Q: What does MACE-MPA-0+D3(BJ) (machine-learned potential) give for nitronium nitrate (dinitrogen pentoxide) (at 2 gigapascals)?
A: The cell volume per atom is 11.5 Å³ per atom.
When N2O5 (P63/mmc) at ambient pressure is measured, the volume is 11.89 Å³/atom (diffraction).

Task: estimate the PET-OMat-S (machine-learned potential) result for La$_{4}$ScGa$_{3}$O$_{12}$ (P$\bar{1}$, #2) (with the lattice vectors of La$_{4}$AlGa$_{3}$O$_{12}$).
Answer: B$_{0}$ 193 GPa

Q: What does LDA give for Nb$_{4}$W$_{3}$Mo$_{2}$ (P$\bar{3}$m1, #164)?
A: The enthalpy of formation is -0.10 eV atom⁻¹.

Q: What does LDA give for Sn$_{3}$Si$_{3}$C$_{4}$Ge$_{2}$ (P3m1, #156) (at 4 gigapascals)?
A: The calculated VBM–CBM gap is 0.00 eV.

Task: estimate the HISS+SOC result for InSiGe$_{2}$C$_{3}$N (Pm, #6).
Answer: conduction-band effective mass 0.37 m0

Task: estimate the MACE-MPA-0 (machine-learned potential) result for RhCoNi$_{2}$Cu$_{2}$ (Cm, #8).
Answer: minimum optical phonon frequency ω$_{min}$ at the Γ point (imaginary modes negative) 112.3 cm-1

Task: estimate the rigid-ion Morse (force field) result for calcium scandate (CaSc$_{2}$O$_{4}$) (Pnma, #62) (+3.6% shear deformation between [100] and [010]).
Answer: strain energy 3.467 meV/atom and τ 2.596 GPa

Q: What does MACE-MPA-0 (machine-learned potential) give for Ta$_{4}$VC$_{4}$ (I4/m, #87)?
A: The B$_{0}$ is 256 GPa.